Simulation summary

Calculations on wurtzite ZnO (+1.6% biaxial strain parallel to (10-10)) with DFT-LDA yield a volume of 11.4 Å³ per atom. When unstrained ZnO (P63mc) is measured, the volume is 11.90 Å³/atom (298 K, diffraction).
Calculations on HfMoGa [#107] with HSE yield an elastic constant C13 of 111.8 GPa, an elastic constant C33 of 239.5 GPa, an elastic constant C44 of 77.79 GPa, a Poisson's ratio (Hill average) of 0.297, a longitudinal speed of sound in a polycrystal of 4.890 km/s and a transverse speed of sound in a polycrystal of 2.626 km/s.
With HSE06+BSE, we obtain for BaSrCdB2O6 [#8] a refractive index at 589 nm with excitons of 1.936.
With r2SCAN+rVV10, we obtain for V4Ni [C2/m] (+1.5% biaxial strain in the (001) plane) a density of states within about 0.2 eV of the Fermi level of 0.980 states/eV per atom, an energy relative to the unstrained cell of 4.992 meV/atom and a mean in-plane stress, positive in tension of 4.576 GPa.